First-principles data

sulvanite copper niobium selenide in P$\bar{4}$3m, #215 | revPBE | theoretical band gap: 1.39 eV [experiment: band gap 2.14 eV (powder, optical absorption)]
livingstonite HgSb$_{4}$S$_{8}$, based on the r²SCAN-rVV10 crystal structure | mTASK | theoretical band gap: 1.99 eV [experiment: band gap 1.68 eV]
rock-salt rubidium fluoride, r²SCAN-relaxed geometry | LAK | theoretical band gap: 6.14 eV [experiment: band gap 10.3 eV (rock salt, mostly low-temperature values)]
P-phase sodium metaniobate, r²SCAN-relaxed geometry | LAK | theoretical band gap: 3.05 eV [experiment: band gap 3.4 eV (approximate typical value)]
beta-AgI in P63mc | OFR2 | theoretical band gap: 1.50 eV [experiment: band gap 2.8 eV]
forsterite (dimagnesium silicate), r²SCAN-relaxed geometry | DD-RSH-CAM | theoretical band gap: 9.11 eV [experiment: optical gap 7.5 eV (forsterite, single crystal, onset of absorption, possibly excitonic, band gap may be higher, optical transmission)]
aluminium tribromide in P2$_{1}$/c, #14 | HSE06+D3 | theoretical band gap: 5.26 eV
Nb$_{3}$CuO$_{8}$ in P2$_{1}$/c, #14, r²SCAN-relaxed geometry | TASK | theoretical band gap: 0.88 eV [experiment: band gap 1.3 eV (300 K)]
antimony telluride iodide in C2/m, #12 | HSE06+D3 | theoretical band gap: 1.05 eV [experiment: SbTeI (phase not stated): optical gap 1.25 eV (along c, light polarised E parallel to c)]
kesterite Cu2ZnGeS4 in I-4 | HSE06+D3 | theoretical band gap: 2.16 eV [experiment: band gap 2.25 eV (single crystal, spectroscopic ellipsometry at room temperature)]
In$_{2}$Zn$_{2}$S$_{5}$ in R3m, #160 | DFT-LDA | theoretical band gap: 0.21 eV [experiment: band gap 2.62 eV (IIIa, 300 K, direct, E perpendicular to c, reflection)]
CsGeI3 in R3m | HSE06+D3 | theoretical band gap: 0.89 eV [experiment: band gap 1.74 eV (300 K, band-edge photoluminescence peak)]